Computed values

With HISS, we obtain for VMn3Ag3S8 (R-3m, rhombohedral) (+0.75% (0001) biaxial strain) a net magnetic moment μ of 0.87 μB/atom.
With PBEsol, we obtain for TlGdS2 (R-3m, rhombohedral) a net magnetic moment μ of 1.75 μB/atom.
With PBEsol, we obtain for Ni7Pt (P-6m2, hexagonal) (in the CoNi7 lattice) a net magnetic moment μ of 0.58 μB/atom.
Calculations on Ni9ScY2 (R-3m, rhombohedral) (at 4.5 GPa) with BEEF-vdW yield a net magnetic moment μ of 0.03 μB/atom.
With optB88-vdW, we obtain for VK2Cl3F (Immm, orthorhombic) (antiferromagnetic order between adjacent (110) planes) a net magnetic moment μ of 0.00 μB/atom.
Calculations on MoRb4S4 (P-43m, cubic) ([110], [001] shear strain component = +1.2%) with WC yield a net magnetic moment μ of 0.22 μB/atom.
Calculations on Rh2FeS4 (P-1, triclinic) with LDA yield a net magnetic moment μ of 0.00 μB/atom.
Calculations on IrMn2 (Fd-3m, cubic) with PBEsol yield a net magnetic moment μ of 0.57 μB/atom.
With WC, we obtain for MnCrVGe (F-43m, cubic) (-3.6% strain applied along the [110] axis) (remark: doubtful: differences from other cells or methods may come from unequal k-meshes, smearings or other settings) a net magnetic moment μ of 0.44 μB/atom.
With PBEsol, we obtain for AlCuF5 (Immm, orthorhombic) a net magnetic moment μ of 0.14 μB/atom.
With HSE06, we obtain for AlRuIn2O6 (R-3, rhombohedral) (in the Bi2RuAlO6 lattice) a net magnetic moment μ of 0.10 μB/atom.
Calculations on orthorhombic CrYO3 (uniaxial strain ∥ [100]: +1.6%, transverse dimensions constant) with HSE06 (remark: not the ground state) yield a net magnetic moment μ of 0.60 μB/atom.
With PBEsol+SOC, we obtain for Sn2V2S7Se (P3m1, trigonal) (in the Nb2Sn2S7Se lattice) a net magnetic moment μ of 0.17 μB/atom.
With v2-sregTM, we obtain for Cu2Pt2Co (P-3m1, trigonal) a net magnetic moment μ of 0.45 μB/atom.
Calculations on Hg3Cr (I4/mmm, tetragonal) with r2SCAN (remark: not the ground state) yield a net magnetic moment μ of 0.00 μB/atom.
With WC, we obtain for Al3Co4V (P4/mmm, tetragonal) a net magnetic moment μ of 0.27 μB/atom.
Calculations on Ni2MgO3 (Cmmm, orthorhombic) with optB88-vdW yield a net magnetic moment μ of 0.11 μB/atom.
Calculations on AlVSe4 (P2/m) (on the lattice of AlTaSe4) with r²SCAN+D3(BJ) yield a net magnetic moment μ of 0.07 μB/atom.
Calculations on Fe7Zr4Ge6 (Im-3m, cubic) (+4.5% (001) biaxial strain) with r2SCAN yield a net magnetic moment μ of 0.99 μB/atom.
Calculations on SnFe3S2 (P6_3/mmc, hexagonal) with LDA yield a net magnetic moment μ of 1.02 μB/atom.
Calculations on HoAl2 (Fd-3m) with SCAN+rVV10 (remark: not the ground state; doubtful: the cells may differ in a second way, such as a distortion that only some of them made, so their differences needn't come from the stated change) yield a net magnetic moment μ of 1.33 μB/atom. As measured, HoAl2 (Fd-3m) has a saturation moment per atom of 3.1 μB (bulk magnetization).
With r2SCAN, we obtain for Zn2Fe (Pnma, orthorhombic) a net magnetic moment μ of 0.79 μB/atom.
With PBEsol, we obtain for MnCo7 (P-6m2) (remark: doubtful) a net magnetic moment μ of 0.79 μB/atom.
Calculations on Ni4B (R-3m, rhombohedral) with PBEsol+SOC yield a net magnetic moment μ of 0.12 μB/atom.